First-principles data

Within r2SCAN meta-GGA, hexagonal EuPt₂ (space group No. 194) is found to have a V/N of 19 Å^3/atom. Experiment gives EuPt2 (Fd-3m) a volume of 18.59 Å³/atom (diffraction).

Within r2SCAN meta-GGA, tetragonal BaRh₄Ge₂Sb (space group No. 123) is found to have a V/N of 20 Å^3/atom.

Within r2SCAN+rVV10, monoclinic Ni₂Te₃O₈ (space group No. 15) is found to have a V/N of 14 Å^3/atom.

tetragonal SrRuZnP₂ (space group No. 129) was studied in r2SCAN meta-GGA, where its V/N equals 19 Å^3/atom.

cubic Li₂NiSi (space group No. 216) was studied in r2SCAN meta-GGA, where its V/N equals 11 Å^3/atom.

monoclinic VH₂P₃O₁₀ (space group No. 14) was studied in r2SCAN+U, where its V/N equals 12 Å^3/atom. In the lab, it shows a volume of 11.56 Å³/atom (diffraction).

monoclinic K₂B₂S₃O₁₃ (space group No. 5) was studied in r2SCAN meta-GGA, where its V/N equals 13 Å^3/atom.

orthorhombic SrLuO(BO₃) (space group No. 62) was studied in r2SCAN meta-GGA, where its V/N equals 13 Å^3/atom.

tetragonal KLaS₄ (space group No. 122) was studied in r2SCAN meta-GGA, where its V/N equals 28 Å^3/atom.

cubic Ba₂MnTeO₆ (space group No. 225) was studied in HSE06 hybrid DFT, where its V/N equals 14 Å^3/atom. When it is measured, the volume is 13.84 Å³/atom (100 K, diffraction).

hexagonal Ti₃Nb₂RhSn₃ (space group No. 193) was studied in r2SCAN meta-GGA, where its V/N equals 18 Å^3/atom.

Within r2SCAN+rVV10, monoclinic SrNi₃O₆ (space group No. 8) is found to have a V/N of 12 Å^3/atom.